First-principles data

According to rVV10, P replacing O (PO) (3-fold site) in orthorhombic CuGeO3 [Pmma, #51] (substituted fraction x = 1/24) (remark: not the ground state; doubtful) has a substitution energy of 3.3 eV. According to DFT (LDA), the (010) surface of BiIn2GaS6 [P21/m] (7.6 Å film) has an E_vac − E_CBM of 4.4 eV. At the DFT (LDA) level, orthorhombic ordered Mo0.5W0.5Se3 [Amm2, #38] shows a computed electronic band gap of 0.0 eV. According to HSE06+D3, tetragonal ordered LaBiO2I0.5Br1.5 [I4mm, #107] has an optical transition energy (median) of 7.587 eV and a ΔE_mix vs. P4mm LaBiO2I2 and P4mm LaBiO2Br2 of 12.15 meV/atom. According to MACE-MPA-0 (machine-learned potential), hexagonal Cu2NiCo [P-6m2, #187] has a lowest optical phonon frequency at Γ (imaginary shown as negative) of 77.81 1/cm. At the DFT-HSE06 level, a neutral Ge vacancy defect (VGe) (3-fold site) in triclinic Ge2SbSe3 [P-1, #2] (relative to the pure elements, supercell of 36 atoms) (remark: doubtful: it includes the strain energy of another functional's geometry) shows an E_form of 1.0 eV. At the DFT-PBEsol level, Cd substituting for Mg in Mg3Y3Cu2Ga [P-62m] (1 in 9) shows a DOS within ~0.4 eV of EF of 0.716 states/eV per atom. At the revPBE0 level, rhombohedral AgCl [R3m, #160] shows a computed widest band gap in the vicinity of the Fermi level of 3.727 eV and a computed gap between the highest occupied and lowest unoccupied levels of 3.727 eV. In the lab, AgCl (rock-salt, Fm-3m) shows a band gap of 3.2 eV (300 K, indirect). According to DFT-PBEsol, orthorhombic ZnBa2Sb2 [Cmc21, #36] has an E_f of -0.8 eV atom⁻¹. At the SevenNet-l3i5 (machine-learned potential) level, Ag replacing Ni (AgNi) in L10 CuNi [P4/mmm, #123] (substituted fraction x = 1/16) shows a substitution energy of 0.3 eV. According to DFT-r2SCAN, a neutral Al-on-Sc antisite defect (AlSc) (site 1 of 2) in monoclinic ordered Sc0.5Ga0.25Al0.25N [Pm, #6] (32-atom host supercell) has a mean radial shift ⟨Δr⟩ of the defect's first neighbours (negative if inward) of -0.152 angstrom and a greatest distance moved by any host atom of 0.188 angstrom. According to DFT-r2SCAN, substitutional W (WSi) in hexagonal diamond Si [P63/mmc, #194] (substituted fraction x = 1/36) has a computed widest band gap in the vicinity of the Fermi level of 0.682 eV and a computed gap between the highest occupied and lowest unoccupied levels of 0.682 eV. In the lab, undoped Si (4-layer polytype, P63/mmc) shows a band gap of 1.2 eV (optical transmission). At the DFT-r2SCAN level, the (010) surface of Ni6GaAl5 [Cmmm] (18.3 Å film) shows an average nearest-neighbor distance ⟨dNN⟩ of 2.457 angstrom, a film thickness (nucleus to nucleus) of 16.48 angstrom and a shortest interatomic contact of 2.386 angstrom. At the DFT-r2SCAN level, a neutral Se vacancy (next to 6 In) in In5Ga2Te5Se2 [P1] (42-atom cell, from the pure elements) (remark: doubtful) shows an E_form of 1.7 eV. At the HSE12s level, tetragonal Bi2SnZn [I-42d, #122] shows a computed electronic band gap of 0.0 eV. At the DFT-PBEsol level, the (010) surface of Y2IrNi [Amm2] (7.7 Å film) shows a surface energy per unit area of 1.5 J/m^2.